Simulation summary

[r2SCAN] MnFe6Co5 (Cmmm): bulk modulus B0 = 180 GPa
[r2SCAN+rVV10] Ra3Se7Th (#44): calculated lowest direct energy gap with spin–orbit effects = 1.30 eV
[r2SCAN] Al2MnNiRh2Ti2 (#115): first-neighbor distance r(Ti–Mn) = 2.55 angstrom, first-neighbor distance r(Ti–Rh) = 2.55 angstrom, first-neighbor distance r(Mn–Al) = 2.58 angstrom, first-neighbor distance r(Rh–Al) = 2.58 angstrom, first-neighbor distance r(Ni–Al) = 2.59 angstrom
[r2SCAN] As3Mo3Sr2 (#187): formation energy = -0.8 eV atom⁻¹
[r2SCAN+rVV10] Pa2PuS6 (C2/m): spin polarization of the current = 100 %
[r2SCAN] B10Nd2Ni (#55): bulk modulus B0 = 192 GPa
[r2SCAN+rVV10] Ag2BaBr9Cs3 (#164): silver 4d density of states at the Fermi energy per eV per silver atom = 0.64, barium 5d density of states at the Fermi energy per eV per barium atom = 0.097, bromine 4p density of states at the Fermi energy per eV per bromine atom = 0.34
[r2SCAN shifted to the HSE06 gap + SOC] F4ITl5 (#12): calculated optical absorption onset relative to Eg = 0.44 eV, photon energy at which the direct absorption coefficient reaches 10 μm⁻¹ = 3.06 eV, α_dir(589 nm) = 0.00 per μm, photovoltaic efficiency limit of a 0.5 μm film from direct optical transitions = 9.8 %
[r2SCAN+rVV10] GaSbSe5Sr2 (#36): electron density-of-states effective mass = 0.28 m_e, effective DOS Nc (T = 300 K) = 3.7e+18 cm⁻³, energy separation to the next conduction band = 0.50 eV, mh* = 0.56 m_e, DOS effective mass m*_DOS (holes) = 0.88 m_e, 300 K effective density of valence-band states NV = 2.1e+19 cm⁻³
[r2SCAN] K4W2O6S2·3H2O (#15): electric field gradient Vzz at W = -10.6 ×10²¹ V/m², asymmetry parameter η of the W EFG tensor = 0.82, electric field gradient Vzz at S = 4.18 ×10²¹ V/m², asymmetry parameter η of the S EFG tensor = 0.21, S quadrupolar coupling magnitude = 7.01 MHz, highest nuclear quadrupole resonance frequency of sulfur = 3.53 MHz
[r2SCAN] Rb2GaF5 (P4/mmm): average volume per atom = 19 Å3/atom
[r2SCAN+rVV10] Na2Ga2GeSe6 (Fdd2): mean Bader basin volume V_Bader of Na = 10.9 Å3, mean Bader basin volume V_Bader of Ga = 14.2 Å3, mean Bader basin volume V_Bader of Ge = 15.3 Å3, mean Bader basin volume V_Bader of Se = 37.7 Å3
[HSE06] CuGd2O4 (#64): calculated Eg = 2.6 eV [experiment: CuGd2O4 (I4/mmm): band gap 1.41 eV (powder, diffuse reflectance)]
[r2SCAN] Cr3Hf2Si (#166): density of states at the Fermi level with spin-orbit coupling = 0.82 per eV per atom, E_coh with spin-orbit coupling = 4.72 eV atom⁻¹
[r2SCAN+rVV10 shifted to the HSE06 gap] AcCsS3Sn (#11): calculated optical absorption onset relative to Eg = 0.16 eV, photon energy at which the direct absorption coefficient reaches 10 μm⁻¹ = 2.63 eV, α_dir(589 nm) = 2.9 per μm, photovoltaic efficiency limit of a 0.5 μm film from direct optical transitions = 22.4 %
[r2SCAN] RuSi (#14): mean Bader basin volume V_Bader of Ru = 15.5 Å3, mean Bader basin volume V_Bader of Si = 10.3 Å3